{"compound": "Zr3GeO8", "space_group": "I-42m", "method": "r2SCAN, of the electrons alone, at long wavelengths", "refractive index": 2.188, "double refraction": 0.085}
{"compound": "monoclinic TlZnMoO₄(OH)", "space_group": "P2₁", "method": "DD-r2SCANH with spin-orbit coupling", "E_g^dir − E_g (DD-r2SCANH) [eV]": 0.07}
{"compound": "TaSbO4", "space_group": "Pna21", "system": "element: O", "method": "r2SCAN, with a core hole", "mean O 1s BE (with core hole) [eV]": 528.51, "span of 1s XPS binding energies over all oxygen sites [eV]": 0.99}
{"compound": "LiBH4", "space_group": "Cc", "method": "r2SCAN", "calculated E_gap [eV]": 7.1}
{"compound": "rhombohedral intermetallic CdPbBi₂", "space_group": "R3̄m", "method": "PBE", "V/N [Å3/atom]": 32}
{"compound": "cubic spinel ZnIn₂S₄", "method": "r2SCAN+rVV10", "maximum eigenvalue of the hole effective-mass tensor [m_0]": 1.53, "separation ΔE between the top valence band and the next lower band at the hole band edge [eV]": 0.50, "minimum energy separation to the next conduction band for states near the CBM [eV]": 0.07, "minimum splitting between the top two valence bands near the VBM [eV]": 0.00, "average effective mass of the heavier carrier [m_0]": 1.53}
{"compound": "hexagonal BaAgP (barium silver phosphide)", "space_group": "P6₃/mmc", "method": "r2SCAN+rVV10, averaged at 300 K", "direction-averaged hole mass [m_0]": 0.218}
{"compound": "β-In2Se3", "space_group": "R-3m", "method": "r2SCAN+rVV10", "minimum optical phonon frequency at q = 0 [cm-1]": -67, "highest zone-centre phonon wavenumber with the longitudinal-optical (LO) correction [cm-1]": 214}
{"compound": "triclinic NiSi₂P₃", "space_group": "P1", "system": "spin-unpolarized", "method": "r2SCAN", "calculated density [g/cm^3]": 3.37, "energy of cohesion [eV per atom]": 4.32, "total DOS at the Fermi energy [per eV per atom]": 0.127}
{"compound": "trigonal Na₄Mg₃Te (sodium magnesium telluride)", "space_group": "P321", "method": "r2SCAN", "smallest eigenvalue of the plasma frequency tensor [eV]": 1.73, "planar-surface α_s [%]": 36, "Q_LSP (−ε′/ε″) at 555 nm": 1.17, "power reflection coefficient at 555 nm [%]": 75, "luminous transmittance in daylight (10 nm film) [%]": 61, "555 nm reflectivity contrast between light polarizations [points]": 19}
{"compound": "tetragonal Al₂CTe", "space_group": "I4̄2d", "method": "r2SCAN", "magnetization M [Bohr magnetons per atom]": 0.0}
{"compound": "cubic intermetallic LiPtAl₂", "space_group": "Fm3̄m", "system": "compare: mixture", "method": "LDA", "LDA equilibrium volume [Å3/atom]": 13.40, "E_f (LDA) [eV per atom]": -0.877, "experiment": "volume 13.44 Å³/atom (diffraction)"}
{"compound": "Fe4Al", "space_group": "R-3m", "method": "r2SCAN", "maximum local magnetic moment [μ_B]": 2.63, "spontaneous magnetization [T]": 1.90, "modulus of the electron spin polarization P(E_F) [%]": 40, "energy by which FM order is favored over the best competing order [meV per magnetic atom]": 118}
{"compound": "LaAcAl2O6", "space_group": "P4/mmm", "method": "r2SCAN", "ΔE_f [eV per atom]": -3.6}
{"compound": "Cs2KScI6", "space_group": "Fm-3m", "method": "r2SCAN+rVV10", "m_e* [m_0]": 2.54}
{"compound": "orthorhombic Na₉H₄F₅", "space_group": "Pmmn", "method": "DD-r2SCANH", "calculated E_gap [eV]": 7.9}
{"compound": "ZrSF", "space_group": "Pmmn", "method": "r2SCAN+rVV10", "smallest eigenvalue of the plasma frequency tensor [eV]": 0.26, "planar-surface α_s [%]": 60, "Q_LSP (−ε′/ε″) at 633 nm": 0.00, "power reflection coefficient at 633 nm [%]": 42}
{"compound": "orthorhombic InSbO₄", "space_group": "Cmmm", "method": "HSE06", "ΔE_f [eV per atom]": -1.5}
{"compound": "cubic Rb₂ZrBr₆ (rubidium zirconium bromide)", "space_group": "Fm3̄m", "method": "r2SCAN+rVV10", "V/N [Å3/atom]": 33}
{"compound": "monoclinic BaYAgS₃ (barium yttrium silver sulfide)", "space_group": "C2/m", "method": "r2SCAN", "calculated Kane energy E_P of the lowest direct interband transition [eV]": 0.00}
{"compound": "triclinic Ca₇F₁₂ (calcium fluoride)", "space_group": "P1̄", "method": "r2SCAN+rVV10", "ΔE_f [eV per atom]": -4.0}
{"compound": "HfSe", "space_group": "P63/mmc", "method": "PBE", "V/N [Å3/atom]": 19}
{"compound": "half-Heusler MgAgSb", "method": "isotropic Eliashberg theory in PBEsol", "isotropic Migdal–Eliashberg critical temperature [K]": 0.0}
{"compound": "tetragonal RaBaN₂H₂", "space_group": "P4mm", "method": "r2SCAN", "V/N [Å3/atom]": 18}